Computed values

Crystal & Space group & measured & Method & Result \\
\hline
RbTl2I3 & Fmmm & - & DFT-PBE & theoretical direct band gap 2.81 eV \\
Li2GeO3 & Cmc21 & volume = 10.66 Å³/atom (diffraction) & r2SCAN0 & atomic volume 10.4 Å3/atom \\